DFT results

PBE predicts that HgTiO3 [R3c] has a V/N of 12.0 Å³/atom.
LAK predicts that Sr2MgP2 [Cmc21] has a V/N of 27.2 Å³/atom.
HSEsol gives AlBAs2 [I-42d, tetragonal] a V/N of 17.5 Å³/atom.
r²SCAN+U predicts that BiMn7O12 [Cm] has a V/N of 10.5 Å³/atom.
r²SCAN+U predicts that TlSr2NiO5 [Ima2] has a V/N of 15.2 Å³/atom.
r2SCAN gives CaMn2N2 [I4/mmm, tetragonal] a V/N of 12.5 Å³/atom.
r2SCAN predicts that Nb4WSi3 [I4/mcm, tetragonal] has a V/N of 15.6 Å³/atom.
r²SCAN+rVV10 predicts that BaReO3Cl3 [Cc, monoclinic] has a V/N of 22.3 Å³/atom.
r²SCAN+U gives V2O3F3 [P1, triclinic] a V/N of 12.4 Å³/atom.
r2SCAN gives InSb [P4/nmm] a V/N of 30.0 Å³/atom. In experiments on InSb (F-43m), the volume is 33.85 Å³/atom (diffraction).
r2SCAN predicts that NaLi3Pt2Bi2 [R3m, rhombohedral] has a V/N of 18.1 Å³/atom.
r2SCAN gives Zr5AgPb3 [P63/mcm, hexagonal] a V/N of 22.4 Å³/atom.
r2SCAN gives U11N9 [C2/m] (no spin) a V/N of 14.9 Å³/atom.
PBE gives K4TlI5 [C2/m, monoclinic] a V/N of 46.1 Å³/atom.
r2SCAN predicts that ZrBeB [P-6m2, hexagonal] (NM calculation) has a V/N of 11.8 Å³/atom.
r2SCAN gives IrSiAs [Pmn21, orthorhombic] a V/N of 16.3 Å³/atom.
r2SCAN predicts that Sr2La3Ge3 [P63/mcm] has a V/N of 31.5 Å³/atom.
r2SCAN predicts that Zn3H2Cl4 [Fdd2, orthorhombic] has a V/N of 24.7 Å³/atom.
r²SCAN+rVV10 gives In2TiBr6 [R-3, rhombohedral] a V/N of 29.7 Å³/atom.
r2SCAN gives CoTl8O [C2/m] a V/N of 25.8 Å³/atom.
r2SCAN predicts that NH4NiF3 [I4/mcm, tetragonal] has a V/N of 7.4 Å³/atom.
r²SCAN+U+rVV10 predicts that AgFeOBr2 [C2/c, monoclinic] has a V/N of 23.6 Å³/atom.
HSE06 gives CaBe(CO3)2 [Ibam, orthorhombic] a V/N of 10.5 Å³/atom.
r2SCAN predicts that Ga2CrMoO6 [R3, rhombohedral] has a V/N of 10.2 Å³/atom.
r2SCAN predicts that K2AuAs [Cmcm] has a V/N of 29.5 Å³/atom.
r2SCAN predicts that SrCuVS3 [Cmcm, orthorhombic] has a V/N of 18.9 Å³/atom.
r²SCAN+U+rVV10 predicts that KMnO2 [Pnma] has a V/N of 13.2 Å³/atom.
PBEsol gives zircon-type HfSiO4 a V/N of 10.8 Å³/atom. Measurements on HfSiO4 (I41/amd) find a volume of 10.73 Å³/atom (diffraction).
r2SCAN gives MnFeO3 [P1, triclinic] a V/N of 10.0 Å³/atom.
r2SCAN gives BaSrPI [R3m] a V/N of 37.7 Å³/atom.
r²SCAN+rVV10 predicts that ordered Rb0.5Li0.5Cl [I4/mcm, tetragonal] has a V/N of 24.4 Å³/atom.
r²SCAN+D4 predicts that HgSe [Cmcm, orthorhombic] has a V/N of 29.7 Å³/atom. Measurements on HgSe (F-43m) find a volume of 28.07 Å³/atom (diffraction).